Computed values

crystal, symmetry, case, theory, remark, result, expt.
SnSi3C4, P-43m, -, PET-MAD-S 1.6 (machine-learned potential), -, longitudinal speed of sound in a polycrystal 9.454 km/s; transverse speed of sound in a polycrystal 5.909 km/s; elastic Debye temperature 854.5 K, -
Mn2CoNi, P4/mmm, -, MACE-MPA-0 (machine-learned potential), -, shear modulus (Hill average) 82.79 GPa; Young's modulus (Hill average) 212.1 GPa; elastic constant C11 215.5 GPa; elastic constant C12 142.9 GPa; elastic constant C13 125.8 GPa; elastic constant C33 231.1 GPa, -
tungsten disulphide (WS2), "P6_3/mmc, hexagonal", "nanosheet, layer count 1", HSE06@PBE, -, electron affinity 3.4 eV, "WS2 (R3m): electron affinity 3.62 eV (film, 1 layer, inverse photoemission with UPS)"
TiSnPb2O6, "I4/m, tetragonal", "(100) face, 5.7 Å slab", PBE, -, ionization potential 4.5 eV, -
Ni3PtSi4, "Amm2, orthorhombic", "neutral Si vacancy (V_Si) (6-fold site), 32-atom simulation cell", r2SCAN, -, density of states within about 0.4 eV of the Fermi level 0.195 states/eV per atom, -
In3GaN3As, P3m1, "(11-20) surface, 3.6 Å film", HSE06, -, theoretical smallest direct gap 2.291 eV, -
Sn2SiGe3, "P3m1, trigonal", -, PBE, -, lattice constant a 4.216 Å; lattice constant c 21.19 Å, -
MnNiSe2, R3m, "sheet, 4 layers", rev-vdW-DF2, -, mean distance to the nearest neighbour 2.362 Å; height between the outermost atoms 22.03 Å; mean spacing of the layers 6.237 Å, -
AlGaNAs, "P3m1, trigonal", "neutral As self-interstitial (As_i), 36-site supercell, all Δμ = 0 relative to the elemental phases", LDA, doubtful: it includes the strain energy of another functional's geometry, formation energy 0.9 eV, -
TlAgSe, "Pnma, orthorhombic", "(010) face, 9.2 Å slab", r2SCAN, -, theoretical smallest direct gap 1.541 eV, -
ordered ZnSe0.2Te0.8, "I-4, tetragonal", "(100) face, 18.9 Å slab", HSE06@PBE, -, ionization potential 5.7 eV, -
Hf3CN2, P-3m1, "(10-10) surface, 11.0 Å film", PBE, doubtful: it includes the strain energy of another functional's geometry, surface energy 2.8 J/m2, -
zirconium(IV) chloride (ZrCl4), "P2/c, monoclinic", -, SevenNet-0+D3(BJ) (machine-learned potential), -, formation energy -2.0 eV/atom, "formation enthalpy -980.5 kJ/mol (single crystal, 298 K)"
rock salt scandium mononitride, -, "(110) face, 15.8 Å slab", LDA (VWN), doubtful: it includes the strain energy of another functional's geometry, surface energy 3.1 J/m2, -
Bi3LaSe4, "Pm-3m, cubic", -, PET-OMat-S (machine-learned potential), -, elastic constant C11 114.5 GPa; elastic constant C12 10.82 GPa; elastic constant C44 -4.89 GPa; highest zone-centre vibration of the computed cell 124.8 cm⁻¹, -
aluminium monoselenide (AlSe), "C2/m, monoclinic", "nanosheet, 4 layers thick", r²SCAN+D3(BJ), -, ionization potential 5.1 eV, -